Simulation summary

crystal; space group; case; functional; remark; result; observed
TiPt2S2Se4; P3m1; -; rVV10; -; "second-order elastic constant C33 34.97 GPa; second-order elastic constant C44 17.29 GPa; Poisson's ratio (Voigt–Reuss–Hill average) 0.264"; -
Ba6Bi3IBr2; C2/m; -; DFT (PBEsol); -; "m_h* (harmonic average over directions) 0.420 m_e; modulus of rigidity (Hill average) 12.21 GPa; Hill-averaged Young's modulus 30.78 GPa; Poisson's ratio (Voigt–Reuss–Hill average) 0.260; longitudinal sound velocity v_l (polycrystalline) 2.580 km s⁻¹"; -
Zr₂PtPd intermetallic; Cmmm; -; DFT-LDA; -; "electronic DOS in a window of about ±0.2 eV centered on the Fermi energy 0.962 states/eV per atom; ⟨v_F⟩ 4.851 10⁵ m/s"; -
Cu₂NbAs₂ (copper niobium arsenide); P3̄m1; -; DFT-LDA; -; V/N 15.5 Å3/atom; -
Sc2SnSi3O11; P1; -; rVV10; -; "modulus of rigidity (Hill average) 27.81 GPa; Hill-averaged Young's modulus 69.61 GPa; Poisson's ratio (Voigt–Reuss–Hill average) 0.252"; -
orthorhombic CuGeO₃; -; (001) plane strained biaxially by +1%, remaining dimensions unchanged; r2SCAN+D3(BJ); not the ground state; calculated E_gap 1.01 eV; unstrained CuGeO3 (orthorhombic chain germanate, Pmma): band gap = 3.5 eV (optical absorption)
BaHgSe₂ (barium mercury selenide); Amm2; uniaxial [100] strain of +2%, laterally clamped; Hartree-Fock; -; calculated E_gap 7.31 eV; unstrained BaHgSe2 (Pmc21): band gap = 1.56 eV (optical diffuse reflectance spectroscopy)
TiSi3O8; P-4; on the lattice of GeSi3O8; HSE06 hybrid DFT; -; calculated minimum vertical band gap 6.592 eV; -
Sc₄SnC₂Sb; P6̄m2; -; DFT (PBEsol); -; "second-order elastic constant C44 60.86 GPa; Poisson's ratio (Voigt–Reuss–Hill average) 0.229; longitudinal sound velocity v_l (polycrystalline) 6.094 km s⁻¹; polycrystalline transverse sound velocity 3.615 km s⁻¹; elastic Debye temperature θ_D 458.0 K"; -
Ti6WO12; R-3; -; r2SCAN meta-GGA; doubtful: two programs disagree under PBEsol; maximum local spin moment 1.136 Bohr magnetons; -
BaPdGe3; I4mm; -; HSE06 hybrid DFT; doubtful: it includes the strain energy of another functional's geometry; ΔH_f -0.62 eV atom⁻¹; -
SiC3O8; C2; -; r2SCAN meta-GGA; -; "modulus of rigidity (Hill average) 62.83 GPa; Hill-averaged Young's modulus 154.8 GPa; frequency of the highest optical mode at Γ in the computed cell 1308 cm^-1; Poisson's ratio (Voigt–Reuss–Hill average) 0.232; longitudinal sound velocity v_l (polycrystalline) 8.204 km s⁻¹; polycrystalline transverse sound velocity 4.845 km s⁻¹"; -
GeC7; P-43m; -; PET-OMat-S (machine-learned potential); -; "average κ_L at room temperature 111.2 W m-1 K-1; mean κ_lat of the monoisotopic crystal at room temperature 135.8 W m-1 K-1"; -
Ta4Pt; Fmmm; -; DFT (PBEsol); -; electronic DOS in a window of about ±0.4 eV centered on the Fermi energy 0.995 states/eV per atom; -
CaSr₃Zn₂ intermetallic; P4mm; -; SCAN; doubtful: it includes the strain energy of another functional's geometry; ΔH_f -0.16 eV atom⁻¹; -
TiGa₂Al₃ intermetallic; P4̄m2; -; DFT (PBEsol); -; V/N 16.4 Å3/atom; -
YMgLa2; Fm-3m; -; r2SCAN meta-GGA; -; ΔH_f 0.01 eV atom⁻¹; -
tetragonal perovskite BaPbO₃; -; (100) biaxial strain, ε = +2%; r2SCAN meta-GGA; -; "energy relative to the unstrained structure 7.651 meV per atom; mean in-plane stress σ_∥ (positive = tensile) 3.737 GPa"; -
Sr2Ca2I3Br5; Cm; -; HLE17; -; electron effective mass m* 1.36 m_e; -
Hf₂TiSb (hafnium titanium antimonide); P4/mmm; -; DFT (PBEsol); -; total magnetic moment per atom 0.03 Bohr magnetons per atom; -
wurtzite ZnSe; -; (101̄0) plane strained biaxially by -4.5%, remaining dimensions unchanged; r2SCAN meta-GGA; -; static k value 8.4; unstrained ZnSe (phase not stated): static permittivity = 9.12 (298 K, eps11, clamped and unclamped equal, at 10 kHz)
HfTiSn₂C₄ (hafnium titanium tin carbide); P3m1; -; DFT-LDA; -; V/N 15.0 Å3/atom; -
Cu₃Sn₄ intermetallic; C2/m; +2.25% shear, axes [100] and [010]; DFT (PBEsol); -; lowest ω_opt(Γ) (< 0 if imaginary) 67.44 cm^-1; -
SrAg₂InGe (strontium silver indium germanide); Imm2; -; optB88-vdW; doubtful: it includes the strain energy of another functional's geometry; ΔH_f -0.30 eV atom⁻¹; -